DFT results

1. Cu2Sb-type ZnMnSb: DFT-PBE cell volume per atom 17.7 Å^3/atom
2. ZrHfO₂ [P6̄]: DFT-r2SCAN cell volume per atom 12.7 Å^3/atom
3. RhFeLa₂O₆ [P2₁/c]: DFT-PBE cell volume per atom 12.5 Å^3/atom
4. MnRa₂O₄ [Fmm2]: DFT-r2SCAN cell volume per atom 16.0 Å^3/atom
5. GeSiS₄ [I222]: r²SCAN+rVV10 cell volume per atom 25.1 Å^3/atom
6. Mg2(PO4)Cl [Pna21]: DFT-r2SCAN cell volume per atom 13.1 Å^3/atom
7. BeNiVTi [F4̄3m]: DFT-r2SCAN cell volume per atom 12.3 Å^3/atom
8. KWSbO6 [P1]: DFT-r2SCAN cell volume per atom 13.7 Å^3/atom
9. Co₄FeMnTi₂ [P4/mmm]: DFT-r2SCAN cell volume per atom 12.4 Å^3/atom
10. Sr4FeOSe4 [R-3m]: DFT-r2SCAN cell volume per atom 26.5 Å^3/atom
11. SnO [Cmce]: optB86b-vdW cell volume per atom 17.8 Å^3/atom; vs lab value: SnO (P4/nmm): volume = 17.48 Å³/atom (diffraction)
12. Al₂Li₃ [R3̄m]: DFT-PBE cell volume per atom 16.1 Å^3/atom